Simulation summary

DFT-r2SCAN run on orthorhombic cadmium titanate (Pnma, no. 62) finished: volume = 11.1 A^3/atom [experiment: CdTiO3 (Pna21): volume = 11.03 Å³/atom (diffraction)]
DFT-r2SCAN run on monoclinic In6PAs2Sb3 (Cm, no. 8) finished: formation energy = -0.28 eV atom⁻¹
DFT-PBEsol run on tetragonal ordered Sn0.5Si6.5C (P-42m, no. 111) finished: volume = 17.8 A^3/atom
r2SCAN+SOC run on NaAu3MnTe4 (P-43m), on the lattice of NaAu3TiTe4 finished: magnetization M = 0.38 μ_B/atom
DFT-HSE06 run on triclinic Cu2HgPbS3Se (P1, no. 1), P1 order with 67% unlike pairs finished: calculated bandgap energy = 0.00 eV
SevenNet-0 (machine-learned potential) run on hexagonal CrSn2 (P6_222, no. 180), +0.75% biaxial strain in the (0001) plane finished: volume = 22.2 A^3/atom [experiment: unstrained CrSn2 (Fddd): volume = 19.60 Å³/atom (diffraction)]
SCAN run on orthorhombic HfRu4Ge3 (Pmmm, no. 47) (remark: doubtful: it includes the strain energy of another functional's geometry) finished: formation energy = -0.49 eV atom⁻¹
DFT-HSE06 run on ZnSb2SeSCl2 (Cm) finished: calculated bandgap energy = 1.80 eV
DFT-PBEsol run on monoclinic LaAu3As2 (C2/m, no. 12) finished: formation energy = -0.50 eV atom⁻¹
PBEsol+SOC run on AuCu3-type UPb3 (Pm-3m, no. 221) (remark: not the ground state; doubtful) finished: magnetization M = 0.44 μ_B/atom
PET-OMAD-S (machine-learned potential) run on BaAuGa2 (Cmcm) finished: lowest ω_opt(Γ) (< 0 if imaginary) = 50.57 cm^-1
DFT-PBEsol run on Hf3Ta2WN6 (P3m1), +3% uniaxial strain along [11-20], other dimensions held finished: reflectance at 589 nm = 40.70 %, real part of the complex refractive index at 589 nm = 2.879, 589 nm extinction coefficient = 2.091, real part of the complex refractive index at 193 nm = 2.631, 193 nm extinction coefficient = 1.737